First-principles data

- SnSi$_{2}$Ge$_{3}$(010) (Imm2), d$_{slab}$ = 18.2 Å, hydrogen termination: PBEsol ionization potential 4.1 eV
- anhydrite (CaSO$_{4}$) (Cmcm), (001) slab, 3.5 Å slab: LDA ionization potential 7.1 eV
- SnGeSeS, 2D sheet: LDA ionization potential 4.9 eV
- K3P (P63/mmc), (0001) surface, 19.4 Å film: RPBE ionization potential 2.0 eV
- marcasite-type OsP$_{2}$(010), 14.7 Å slab: WC ionization potential 5.4 eV
- NaN3 (C2/m), (100) surface, 14.8 Å film: optB86b-vdW ionization potential 5.7 eV
- GaAl$_{4}$P$_{4}$As(11$\bar{2}$0) (R3m), 5.8 Å slab: AM05 ionization potential 5.3 eV
- FeCl$_{3}$ (P312), 2D sheet, 2-layer-thick film: rev-vdW-DF2 ionization potential 7.2 eV
- BiSbSeTe$_{2}$ (C2/m), 2D sheet, 2-layer-thick film: LDA ionization potential 5.0 eV
- ZnTe (F-43m), (110) surface, 10.6 Å film: HSE06@PBE ionization potential 5.6 eV [experimental value: ionisation energy 5.76 eV ((110) face)]
- ordered Sn$_{0.5}$Si$_{0.5}$O$_{2}$(100) (P$\bar{4}$2$_{1}$m), 9.1 Å slab: PBE ionization potential 7.4 eV
- K$_{4}$ZnAs$_{2}$(11$\bar{2}$0) (R$\bar{3}$m), 8.5 Å slab: PBEsol+D3(BJ) ionization potential 2.3 eV